Al3Ga2In2Sb7 (Imm2) was studied in r2SCAN, where its cell parameter a equals 4.434 Å, its b-axis lattice constant equals 31.06 Å and its c-axis lattice parameter equals 6.259 Å. Within r2SCAN, Ga at the Ge position in ordered MoGe0.5Si1.5 (P4mm) (1 in 4) is found to have a cell parameter a of 3.225 Å, a c-axis lattice parameter of 7.961 Å, an average distance from the dopant site to its 10 nearest neighbors of 2.668 Å and a relative change in volume per atom of 0.016 %. Within HSE06, Bi at the As position in AsCaNSr2 (Imma) (1 in 8) is found to have a cell parameter a of 7.194 Å, a b-axis lattice constant of 9.499 Å, a c-axis lattice parameter of 7.272 Å, an average distance from the dopant site to its 11 nearest neighbors of 3.538 Å and a relative change in volume per atom of 1.172 %. BeHg3Se2Te2 (Pmm2) was studied in r2SCAN, where its cell parameter a equals 4.267 Å, its b-axis lattice constant equals 4.319 Å and its c-axis lattice parameter equals 12.59 Å. LaSO (Cmce) was studied in PBEsol, where its cell parameter a equals 13.15 Å, its b-axis lattice constant equals 5.868 Å and its c-axis lattice parameter equals 5.863 Å. Measurements on it find a = 13.215, b = 5.943, c = 5.938 Å (diffraction, on the paper's own axes). Within r2SCAN, AsSc5Se4 (Immm) is found to have a cell parameter a of 3.869 Å, a b-axis lattice constant of 5.452 Å and a c-axis lattice parameter of 19.34 Å. Within r2SCAN, Pd5SSc (P4/mmm) is found to have a cell parameter a of 3.989 Å and a c-axis lattice parameter of 6.900 Å. Within r2SCAN, Cd substituting for Ga (site 1 of 2) in ScInGaN3 (C2/m) (1 in 4) is found to have a cell parameter a of 16.52 Å, a b-axis lattice constant of 3.219 Å, a c-axis lattice parameter of 5.476 Å, an average distance from the dopant site to its 6 nearest neighbors of 2.322 Å and a relative change in volume per atom of 3.022 %.